Calculated properties

## orthorhombic titanium vanadium niobium oxide TiV2NbO8 (Cmmm, No. 65)
GGA-PBEsol results
volume: 10.4 Å^3/atom

## PtCu5Sn6 (C2/m), +1% biaxial strain in the (001) plane
MACE-MPA-0 (machine-learned potential) results
volume: 19.9 Å^3/atom

## α-quartz silicon(IV) oxide
LDA results
volume: 11.5 Å^3/atom
experimental value: volume = 12.55 Å³/atom (diffraction)

## B2 WMo
r²SCAN results
volume: 15.7 Å^3/atom

## PbSb2Te4 (I-4m2)
GGA-PBEsol results
volume: 33.5 Å^3/atom

## monoclinic intermetallic Ni3Al4 (C2/m, No. 12), +1% uniaxial strain along [010]
MEAM (force field) results
remark: doubtful: it relaxed to a cell whose proportions differ from the given one's by over 8%
volume: 14.0 Å^3/atom

## monoclinic lanthanum cobalt gallium boride La2Co2GaB2 (C2/c, No. 15)
GGA-PBE results
volume: 16.0 Å^3/atom

## MoPt2-type VPt2
r²SCAN results
volume: 14.4 Å^3/atom
experimental value: volume = 14.39 Å³/atom (diffraction)

## rhombohedral SrAl2B2S7 (R32, No. 155)
PW91 results
volume: 27.1 Å^3/atom

## rhombohedral Ga5PAs4 (R3m, No. 160), +1% biaxial strain in the (0001) plane
SevenNet-l3i5 (machine-learned potential) results
volume: 23.4 Å^3/atom

## orthorhombic TeSiO4 (Cmmm, No. 65)
GGA-PBEsol results
volume: 11.0 Å^3/atom

## hexagonal Hg2SSe (P63mc, No. 186)
GGA-PBEsol results
volume: 27.2 Å^3/atom

## monoclinic ruthenium nickel germanide RuNiGe2 (P21, No. 4), +0.5% biaxial strain in the (010) plane
GGA-PBE results
volume: 13.9 Å^3/atom

## orthorhombic intermetallic Mn2Fe3Pd7 (Fmmm, No. 69)
r²SCAN results
remark: not the ground state
volume: 14.5 Å^3/atom

## monoclinic tantalum niobium carbide TaNb3C4 (C2/m, No. 12), at 4.5 GPa
r²SCAN results
volume: 11.1 Å^3/atom

## monoclinic zirconium titanium niobium nitride Zr2Ti2NbN5 (C2/m, No. 12), -3% biaxial strain in the (001) plane
r²SCAN results
volume: 10.4 Å^3/atom

## tetragonal PbSi5N8 (I-4, No. 82)
GGA-PBEsol results
volume: 10.7 Å^3/atom

## trigonal Sn2Si4C3Ge3 (P3m1, No. 156), +3.6% biaxial strain in the (0001) plane
rev-vdW-DF2 results
volume: 18.6 Å^3/atom

## monoclinic AgBiPCl (Pm, No. 6), at 1.5 GPa
GGA-PBE results
volume: 22.9 Å^3/atom

## monoclinic strontium cadmium lead telluride Sr4Cd4Pb3Te3 (Cm, No. 8)
PET-OMAD-S (machine-learned potential) results
volume: 31.7 Å^3/atom

## monoclinic indium gallium nitride InGa3N4 (Cm, No. 8)
MACE-MPA-0 (machine-learned potential) results
volume: 12.6 Å^3/atom

## monoclinic Cd2ZnSSe2 (Cm, No. 8)
Stillinger-Weber (force field) results
volume: 24.9 Å^3/atom

## rhombohedral gallium indium aluminum nitride Ga2InAl2N5 (R3m, No. 160)
GGA-PBEsol results
volume: 9.6 Å^3/atom

## trigonal elemental selenium, +1% uniaxial strain along [0001]
MACE-MPA-0+D3(BJ) (machine-learned potential) results
remark: doubtful: it relaxed to a cell whose proportions differ from the given one's by over 8%
volume: 28.7 Å^3/atom
experimental value: unstrained Se (P3121): volume = 26.10 Å³/atom (diffraction)

## monoclinic intermetallic Hf2Zr2AuCu (C2/m, No. 12), -3% biaxial strain in the (010) plane
PET-OMat-S (machine-learned potential) results
volume: 19.5 Å^3/atom

## orthorhombic ZrTaSiGe (Pmm2, No. 25), +0.5% biaxial strain in the (010) plane
GGA-PBEsol results
volume: 17.1 Å^3/atom

## trigonal hafnium niobium oxide Hf2NbO6 (P-3m1, No. 164), +1.5% uniaxial strain along [1-100]
PET-OMAD-S (machine-learned potential) results
volume: 10.5 Å^3/atom

## tetragonal hafnium titanium vanadium nitride Hf2Ti2VN5 (I4/mmm, No. 139), at 16 GPa
GGA-PBEsol results
volume: 9.6 Å^3/atom

## rhombohedral indium chromium oxide InCrO3 (R3c, No. 161), -1% biaxial strain in the (10-10) plane
GGA-PBE results
volume: 11.1 Å^3/atom

## trigonal SnGeSi (P3m1, No. 156), -1.2% uniaxial strain along [0001]
GFN1-xTB (tight binding) results
volume: 26.1 Å^3/atom

## tetragonal Mn2SSe (P4mm, No. 99)
rev-vdW-DF2 results
volume: 17.4 Å^3/atom

## Li2Br3 (R-3c), at 4 GPa
PET-OMat-S (machine-learned potential) results
volume: 20.8 Å^3/atom